DFT results

formula	space group	method	formation energy per atom [eV per atom]	measured
K3CePa3Se8	R-3m	r2SCAN+rVV10	-1.67	-
CsSrYCl6	P312, trigonal	r2SCAN+rVV10	-2.69	-
LiAuSe	Fddd, orthorhombic	DFT (r2SCAN)	-0.74	-
ScMg2Rh5P2	P4/mbm	DFT (r2SCAN)	-0.80	-
ordered LaPtSb0.5P0.5	P3m1, trigonal	DFT (r2SCAN)	-1.39	-
Tl2(PF6)Cl	R-3m, rhombohedral	DFT (r2SCAN)	-2.37	-
C11H21AuCl4N2	Cmc21	r2SCAN+rVV10	-0.24	-
Sc5CS4	I4/mmm, tetragonal	DFT (r2SCAN)	-1.85	-
Na3PaTi2S6	C2/m	DFT (r2SCAN)	-1.67	-
ordered Ba0.5Sr2.5Zn2	P4/mmm, tetragonal	DFT (r2SCAN)	-0.12	-
BaTiNiP2	I-4m2, tetragonal	DFT (r2SCAN)	-1.17	-
ScZr2Ni9	P4/mmm, tetragonal	DFT (r2SCAN)	-0.41	-
platinum tetrafluoride	P212121, orthorhombic	DFT (r2SCAN)	-1.39	PtF4 (Fdd2): formation enthalpy = -681.2 kJ/mol (at 298 K, by solution calorimetry)
BiAuTe	P3m1, trigonal	r2SCAN+rVV10	-0.11	-
SnGe2Te4	C2/m	r2SCAN+rVV10	-0.07	-
PaFeH5	Immm, orthorhombic	DFT (r2SCAN)	-0.27	-
Fe4NiPt3	C2/m	DFT (r2SCAN)	-0.28	-
Ca6AgAl	I4/mmm	DFT (r2SCAN)	-0.12	-
RbCe2Cl6	C2/c, monoclinic	r2SCAN+U	-2.56	-
ZrIr2Si2	P4/nmm, tetragonal	DFT (r2SCAN)	-1.01	-
Zr3Pd2Al	P4/mmm, tetragonal	DFT (r2SCAN)	-0.55	-
AcPuSe2	R-3m, rhombohedral	r2SCAN+rVV10	-2.03	-
Hf3Au2	I4/mmm, tetragonal	DFT (r2SCAN)	-0.41	-
Y2HfNiCu2Al3	Amm2	DFT (r2SCAN)	-0.50	-
Tl2SrNpS4	P2/m, monoclinic	r2SCAN+rVV10	-1.48	-
SrIr2Zn3	P6/mmm, hexagonal	DFT (r2SCAN)	-0.38	-
GdMgZn2	Fm-3m	DFT (r2SCAN)	-0.34	-
RbGa3	I-4m2, tetragonal	DFT (r2SCAN)	-0.23	-
Ag3Bi2GeTe6	C2/m	r2SCAN+rVV10	-0.13	-
Zr3Ni2In3	P-62m, hexagonal	DFT (r2SCAN)	-0.46	-
Rb2Pa2O5F2	I4/mmm, tetragonal	DFT (r2SCAN)	-3.48	-
C4H10Cl4MoO2	Cc, monoclinic	r2SCAN+rVV10	-0.56	-